Simulation summary

GLLB-SC run on AgNO₂ (space group Imm2), two-dimensional crystal, 3-layer slab finished: theoretical band gap = 1.93 eV
DFT-HSE06 run on (100)-oriented YScN₂ surface (space group P4/nmm), 6.7 Å thin film finished: theoretical band gap = 1.81 eV
HSE06+D3(BJ) run on (110)-oriented rocksalt CsCl surface (space group Fm3̄m), 12.5 Å thin film finished: theoretical band gap = 5.26 eV; vs measured: bulk CsCl (Pm-3m): band gap = 8.3 eV
r2SCAN+D3(BJ) run on GaAl5PSb5 (space group Pm) finished: theoretical band gap = 0.80 eV
DFT-PBEsol run on delafossite PdCoO2 (space group R-3m), (11-20) surface, 5.7 Å film finished: theoretical band gap = 0.00 eV; vs measured: bulk PdCoO2 (R-3m): band gap = 0 eV (a metal, no gap)
DFT-HSE06 run on Ba₂ZrSnO₆ (space group P4/mmm) finished: theoretical band gap = 3.54 eV; vs measured: BaZr0.5Sn0.5O3 (alloy, Pm-3m): band gap = 4.2 eV (UV-vis diffuse reflectance at room temperature)
GW (G0W0@PBEsol) run on ordered AlSb₀.₅As₀.₅ (space group P4̄m2) finished: theoretical band gap = 1.20 eV
DFT-PBE run on (001)-oriented Sc₂GaN₃ surface (space group I4/mmm), 6.6 Å thin film finished: theoretical band gap = 0.97 eV